DFT results

Crystal & Space group & Theory & Remark & Result & lab value \\
\hline
BaSr$_{2}$Tc$_{2}$O$_{7}$ & #139 & HSE06 & - & highest magnetic moment on any atom 1.61 μ_B; volume magnetization μ$_{0M}$ 0.00 T & - \\
Mg$_{2}$MnRuN$_{4}$ & #1 & r²SCAN & - & highest magnetic moment on any atom 2.61 μ_B; volume magnetization μ$_{0M}$ 0.00 T; energy gain of the FM state over the most stable alternative spin configuration -12 meV per magnetic atom & - \\
Mn(NH$_{2}$)$_{2}$ & #137 & r2SCAN+rVV10 & - & highest magnetic moment on any atom 3.95 μ_B; volume magnetization μ$_{0M}$ 0.00 T; energy gain of the FM state over the most stable alternative spin configuration -112 meV per magnetic atom & - \\
SrTiCu & Cmcm & r²SCAN & the magnetic order is undecided & highest magnetic moment on any atom 0.07 μ_B; volume magnetization μ$_{0M}$ 0.02 T; abs((N_↑ − N_↓)/(N_↑ + N_↓)) at E$_{F}$ 22 % & - \\
RuIrO3 & Pm & r²SCAN & - & highest magnetic moment on any atom 0.46 μ_B; volume magnetization μ$_{0M}$ 0.01 T; abs((N_↑ − N_↓)/(N_↑ + N_↓)) at E$_{F}$ 0.00 % & - \\
SrMnGeO$_{5}$ & #78 & r2SCAN+U & the magnetic order is undecided & highest magnetic moment on any atom 2.60 μ_B; volume magnetization μ$_{0M}$ 0.34 T; energy gain of the FM state over the most stable alternative spin configuration 0.0 meV per magnetic atom & - \\
C14 ScFe$_{2}$ & #194 & r²SCAN & - & highest magnetic moment on any atom 2.49 μ_B; volume magnetization μ$_{0M}$ 0.91 T; abs((N_↑ − N_↓)/(N_↑ + N_↓)) at E$_{F}$ 50 %; energy gain of the FM state over the most stable alternative spin configuration 102 meV per magnetic atom & net moment = 0.773 μB/atom (at 4 K, from magnetisation isotherms, on a powder) \\
Ti$_{2}$Co$_{3}$RhIn$_{2}$ & #224 & PBEsol & the magnetic order is undecided & highest magnetic moment on any atom 0.76 μ_B; volume magnetization μ$_{0M}$ 0.21 T; abs((N_↑ − N_↓)/(N_↑ + N_↓)) at E$_{F}$ 80 %; energy gain of the FM state over the most stable alternative spin configuration 2 meV per magnetic atom & - \\